Zn2Cd2Se2TeS (P1, no. 1)
functional: HSE
calculated lowest direct bandgap: 1.812 eV
directionally averaged hole effective mass (harmonic mean): 0.298 mₑ

Cd3ZnSeTe3 (R3m, no. 160), -2.25% biaxial strain parallel to (10-10), zero out-of-plane strain
functional: HSE
calculated lowest direct bandgap: 1.339 eV
strain energy per atom: 10.78 meV/atom
average of the two in-plane principal stresses (tension taken as positive): -2.507 GPa

CuPt-ordered InAlP2, external pressure of 3 GPa
functional: RS-DDH
calculated lowest direct bandgap: 2.493 eV
measured: In0.5Al0.5P (zincblende random alloy, F-43m): smallest direct gap 2.6 eV (film, low-temperature optical absorption)

Li3YP2 (P-3m1, no. 164)
functional: CAM-B3LYP
calculated lowest direct bandgap: 4.509 eV

wurtzite MgSe (P63mc), +1.5% uniaxial strain along [11-20], other dimensions held
functional: HSE
calculated lowest direct bandgap: 3.568 eV
measured: unstrained MgSe (zinc blende, F-43m): band gap 4.05 eV (300 K)

Ba3Sn2O7 (Cmmm)
functional: optB88-vdW
calculated lowest direct bandgap: 2.011 eV

Pb3MgSe2Te2 (R3m, no. 160)
functional: mBEEF
calculated lowest direct bandgap: 0.929 eV

GaInS2 (R3m, no. 160)
functional: HSE
calculated lowest direct bandgap: 1.816 eV

AlTe (aluminum monotelluride) (R3m, no. 160)
functional: r²SCAN+D3(BJ)
calculated lowest direct bandgap: 2.232 eV

CsAlSe2 (Ama2)
functional: HSE
calculated lowest direct bandgap: 3.621 eV

YPb2SbO6 (C2/m)
functional: LDA
calculated lowest direct bandgap: 2.326 eV

AuBr3 (gold tribromide) (P-1, no. 2)
functional: vdW-DF3-opt1
calculated lowest direct bandgap: 0.840 eV

Mg2SeTe (R-3m, no. 166)
functional: LDA
calculated lowest direct bandgap: 1.262 eV

half-Heusler NbIrGe (F-43m, no. 216)
functional: GGA-PBEsol
calculated lowest direct bandgap: 1.111 eV

KInC2O6 (R-3, no. 148), ε_biax = -0.8% in the (0001) plane
functional: GW (G0W0 from HSE06)
calculated lowest direct bandgap: 7.903 eV

B3P2Sb (P3m1, no. 156)
functional: PBE0
calculated lowest direct bandgap: 3.047 eV

Ga5P4Sb (R3m, no. 160), external pressure of 4.5 GPa
functional: HISS+SOC
calculated lowest direct bandgap: 0.781 eV

LaTaO4 (lanthanum tantalate) (C2/c, no. 15)
functional: GW (G0W0 from HSE06)
calculated lowest direct bandgap: 6.399 eV

CaSe (P63/mmc)
functional: WC
calculated lowest direct bandgap: 2.328 eV
measured: CaSe (NaCl type, Fm-3m): smallest direct gap 4.9 eV (single crystal, 2 K, direct gap at X point)

CdGaSbSe (R3m)
functional: HSE
calculated lowest direct bandgap: 0.869 eV
directionally averaged hole effective mass (harmonic mean): 0.120 mₑ

Be2Mg2STe3 (P-4m2, no. 115)
functional: DD-RSH-CAM
calculated lowest direct bandgap: 3.067 eV

YHBrI (P63mc, no. 186), uniaxial [0001] strain of +2%
functional: r²SCAN+D3(BJ)
calculated lowest direct bandgap: 3.707 eV

BeHgS2 (Cm, no. 8)
functional: HSE
calculated lowest direct bandgap: 2.084 eV

In3AlP3As (Cm, no. 8)
functional: PBEsol+D3(BJ)
calculated lowest direct bandgap: 0.808 eV